DFT results

When ScCd3AlO6 (R3m) is calculated with r2SCAN (remark: without LO-TO splitting), the highest zone-center phonon frequency is 718 cm-1.
When anti-ThCr2Si2-type La2BiO2 (strained +1.12% in shear between [001] and [100]) is calculated with PET-OMAD-S (machine-learned potential) (remark: without LO-TO splitting), the highest zone-center phonon frequency is 449 cm-1.
We ran PBEsol on AgCd2InS4 (I-42m) ((001) plane strained biaxially by -3%) (remark: without LO-TO splitting) and found that its highest zone-center phonon frequency is 315 cm-1.
We ran SevenNet-0 (machine-learned potential) on MgHfIrAl (F-43m) (on the lattice of MgHfIrGa) (remark: without LO-TO splitting) and found that its highest zone-center phonon frequency is 256 cm-1.
When niobium metal (Fd-3m) is calculated with PET-OMAD-S (machine-learned potential) (remark: without LO-TO splitting), the highest zone-center phonon frequency is 308 cm-1.
When PtAl4 (I4/mmm) is calculated with EAM (force field) (remark: without LO-TO splitting), the highest zone-center phonon frequency is 302 cm-1.
We ran SevenNet-l3i5 (machine-learned potential) on PdAu4Sn (C2/m) (+2.25% biaxial strain in (010), no Poisson relaxation) (remark: without LO-TO splitting) and found that its highest zone-center phonon frequency is 107 cm-1.
When ordered In0.25Al0.75P0.25Sb0.75 (R3m) (uniaxial strain ∥ [11-20]: -2%) is calculated with PBEsol (remark: without LO-TO splitting), the highest zone-center phonon frequency is 418 cm-1.
We ran r2SCAN on HfGeSe4 (I41/a) (uniaxial strain ∥ [100]: +1.2%) (remark: without LO-TO splitting) and found that its highest zone-center phonon frequency is 250 cm-1.
We ran PET-MAD-S 1.6 (machine-learned potential) on ZrGa7 (Fm-3m) (remark: without LO-TO splitting) and found that its highest zone-center phonon frequency is 218 cm-1.
We ran GFN1-xTB (tight binding) on TiPd7 (Fm-3m) ((001) plane strained biaxially by +1.5%) (remark: without LO-TO splitting) and found that its highest zone-center phonon frequency is 208 cm-1.
When VPd6In (P4/mmm) is calculated with PBEsol (remark: without LO-TO splitting), the highest zone-center phonon frequency is 232 cm-1.
When HfGe3Si2N8 (R3m) is calculated with PET-OMat-S (machine-learned potential) (remark: without LO-TO splitting), the highest zone-center phonon frequency is 960 cm-1.
We ran PBEsol on zinc(II) sulfide (P63mc) ((0001) plane strained biaxially by +1%) (remark: without LO-TO splitting) and found that its highest zone-center phonon frequency is 335 cm-1. Experimentally, unstrained ZnS (F-43m) has a highest zone-centre phonon of 277.5 cm⁻¹ (16 K, Raman scattering).
When NiCoO2 (R-3m) is calculated with HSE06 (remark: without LO-TO splitting), the highest zone-center phonon frequency is 787 cm-1.
When Ga4N3P (Cm) is calculated with r2SCAN (remark: without LO-TO splitting), the highest zone-center phonon frequency is 603 cm-1.
We ran PET-OMat-S (machine-learned potential) on ferroelectric LN ((11-20) plane strained biaxially by +0.5%) (remark: without LO-TO splitting) and found that its highest zone-center phonon frequency is 849 cm-1. Measurements on unstrained LiNbO3 (R-3) find a highest zone-centre phonon of 738 cm⁻¹ (powder, Raman scattering).
We ran PBEsol on TiMoGeC3 (P3m1) ((0001) plane strained biaxially by +0.8%) (remark: without LO-TO splitting) and found that its highest zone-center phonon frequency is 766 cm-1.
When HgBiOTe (Cmme) (at p = 1.5 GPa) is calculated with r2SCAN (remark: without LO-TO splitting), the highest zone-center phonon frequency is 364 cm-1.
When KAgZn3O4 (Cm) ((010) plane strained biaxially by +0.8%) is calculated with HSE06 (remark: without LO-TO splitting), the highest zone-center phonon frequency is 594 cm-1.
When Ba2ZrPtO6 (Fm-3m) is calculated with PET-OMat-S (machine-learned potential) (remark: without LO-TO splitting), the highest zone-center phonon frequency is 731 cm-1.
We ran LDA on tungsten dinitride (Fd-3m) (remark: without LO-TO splitting) and found that its highest zone-center phonon frequency is 1245 cm-1.
When K4NiP2S8 (P-1) is calculated with HSE06 (remark: without LO-TO splitting), the highest zone-center phonon frequency is 605 cm-1.
We ran r2SCAN on ordered In0.4Al0.6P0.6Sb0.4 (R3m) (with the lattice vectors of Ga2Al3P3Sb2) (remark: without LO-TO splitting) and found that its highest zone-center phonon frequency is 468 cm-1.
When ordered KLiSe0.5Te0.5 (P4mm) (uniaxial strain ∥ [110]: +2.4%) is calculated with r2SCAN+D3(BJ) (remark: without LO-TO splitting), the highest zone-center phonon frequency is 353 cm-1.
When NbRuPtAl (I-4m2) is calculated with r2SCAN (remark: without LO-TO splitting), the highest zone-center phonon frequency is 320 cm-1.
When ordered SrSe0.25Te0.75 (Cmmm) is calculated with PET-OMat-S (machine-learned potential) (remark: without LO-TO splitting), the highest zone-center phonon frequency is 153 cm-1.
We ran rVV10 on PtNiO4 (P2/m) (remark: without LO-TO splitting) and found that its highest zone-center phonon frequency is 575 cm-1.
We ran r2SCAN on In3AlAs2Sb2 (P3m1) (remark: without LO-TO splitting) and found that its highest zone-center phonon frequency is 337 cm-1.
When MgTiCuZn (F-43m) (+2% biaxial strain in the (110) plane) is calculated with SevenNet-l3i5 (machine-learned potential) (remark: without LO-TO splitting), the highest zone-center phonon frequency is 268 cm-1.
When GaB2P2Sb (P3m1) (at 20 GPa) is calculated with r2SCAN (remark: without LO-TO splitting), the highest zone-center phonon frequency is 839 cm-1.
We ran HSEsol on NbNiCuIn (F-43m) (remark: without LO-TO splitting) and found that its highest zone-center phonon frequency is 197 cm-1.